Within DFT-PBEsol, 36H-silicon carbide (uniaxial [0001] strain of +4.5%) is found to have a ΔE vs. the undeformed cell of 32.72 meV/atom and a σ (uniaxial, tension positive) of 21.89 GPa.
SrNi₂GaAl [I4̄m2] was studied in BLYP, where its density of states within about 0.2 eV of the Fermi energy equals 0.636 states/eV per atom.
CuAgAl2S3Te [Pm] was studied in PET-OMat-S (machine-learned potential), where its isotropic shear modulus μ (Hill approximation) equals 17.83 GPa, its VRH-averaged elastic modulus E equals 47.74 GPa, its maximum zone-centre phonon frequency ω_max of the modelled cell equals 499.2 cm^-1, its energy relative to the P1 ordering with 67% unlike pairs equals 61.03 meV/atom, its Poisson's ratio from the Hill-averaged bulk and shear moduli equals 0.339 and its longitudinal sound velocity vl (polycrystalline) equals 4.224 km/s.
B1 cadmium oxide (uniaxial [001] strain of -3%) was studied in SCAN, where its volume per atom equals 13.0 A^3/atom. Experimentally, unstrained CdO (Fm-3m) has a volume of 12.94 Å³/atom (diffraction).
MgCu₇S₅Se₃ [P3m1] (+0.5% isotropic strain within the (0001) plane) was studied in DFT-r2SCAN, where its volume per atom equals 19.0 A^3/atom.
Within DFT-HSE06, NaSrSb [P6₃/mmc] (uniaxial [11̄00] strain of +0.5%) is found to have a volume per atom of 31.9 A^3/atom.
Within DFT-r2SCAN, Hf2Co2Pt [P4/mbm] is found to have a volume per atom of 15.5 A^3/atom.
Within MACE-MPA-0 (machine-learned potential), Sr3Li2Zn2Sb4 [P-3m1] (remark: without LO-TO splitting) is found to have a highest-frequency Γ mode without LO–TO splitting of 355 cm^-1.
Na₂TlPTe₄ [I4̄2m] was studied in DFT-HSE06, where its conduction-band effective mass equals 0.85 m_e.
Within DFT-PBEsol, Y2Pt4PbGa [P312] is found to have a formation enthalpy of -0.91 eV atom⁻¹.
Within DFT-HSE06, YRhH6 [R-3m] is found to have a calculated band gap of 1.91 eV.
Within DFT-PBEsol, Cs₂MoBr₅I [I4mm] (-1.5% isotropic strain within the (001) plane) is found to have a volume per atom of 34.1 A^3/atom.
Within WC, LiSc4Co2 [R-3m] is found to have a density of states within about 0.2 eV of the Fermi energy of 0.912 states/eV per atom.
calcium orthostannate (Ca₂SnO₄) [Pbam] (+3% isotropic strain within the (100) plane) was studied in DFT-HSE06, where its volume per atom equals 13.6 A^3/atom. Experiment gives unstrained Ca2SnO4 (Pbam) a volume of 13.02 Å³/atom (diffraction).
Within DFT-PBEsol, Fe₃PtNi₄ [C2/m] (-3% isotropic strain within the (010) plane) is found to have a density of states within about 0.2 eV of the Fermi energy of 0.776 states/eV per atom, a spin polarization near EF of -51.53 %, a largest local magnetic moment (spin contribution) of 2.755 Bohr magnetons, a ΔE vs. the undeformed cell of 18.05 meV/atom and a mean in-plane stress σ∥ (positive = tensile) of -8.905 GPa.
Within SevenNet-l3i5 (machine-learned potential), MgTi₂Pt₉ [P4/mmm] is found to have a C44 of 79.07 GPa, a Poisson's ratio from the Hill-averaged bulk and shear moduli of 0.351, a longitudinal sound velocity vl (polycrystalline) of 4.268 km/s, a polycrystalline transverse sound velocity of 2.043 km/s and an elastic Debye temperature θD of 274.2 K.